1. lithium scandium tetrafluoride (space group I41/a): r2SCAN theoretical least direct gap 7.01 eV
2. Be2Co3Sc (space group P6/mmm): PBE density 5.74 g/cm³, energy above competing phases 45 meV/atom, cohesive energy 4.71 eV/atom, states at Fermi level 1.18 per eV per atom
3. 4H-zinc sulfide: HSE06 theoretical least direct gap 3.41 eV [lab value: band gap = 3.85 eV (4H)]
4. KNdO8S2 (space group P-1): r²SCAN+rVV10 formation energy -2.32 eV/atom
5. delta-strontium metasilicate: r2SCAN volume 14.2 Å³/atom [lab value: SrSiO3 (C2/c): volume = 14.92 Å³/atom (293 K, diffraction)]
6. PRu2SiSm (space group I4mm): PBE (remark: 4f moments left out) magnetic moment 0.00 μB/atom
7. AuK4Sn3Tl (space group Cc): r2SCAN volume 38.0 Å³/atom
8. HfIrK2O6 (space group Fmmm): r2SCAN formation energy -1.97 eV/atom